r2SCAN run on Na2SCl4IBr in I4 finished: average volume per atom = 29.4 A^3/atom
LDA run on LiMoOsAl in No. 216 finished: average volume per atom = 13.3 A^3/atom
PBEsol run on Zn3In2Te2 in R-3m finished: average volume per atom = 21.8 A^3/atom
PET-MAD-S 1.6 (machine-learned potential) run on CaMg2In2N4 in Cm finished: average volume per atom = 14.5 A^3/atom
MS-B86bl run on V2Rh3 in No. 71, at 16 GPa finished: average volume per atom = 12.8 A^3/atom
r2SCAN run on MgAu2GeS4 in No. 82 finished: average volume per atom = 21.9 A^3/atom
r2SCAN run on zinc-blende InP finished: average volume per atom = 25.8 A^3/atom; vs measured: volume = 25.41 Å³/atom (diffraction)
PET-OMat-S (machine-learned potential) run on SnGe5C2 in Cmm2 finished: average volume per atom = 18.6 A^3/atom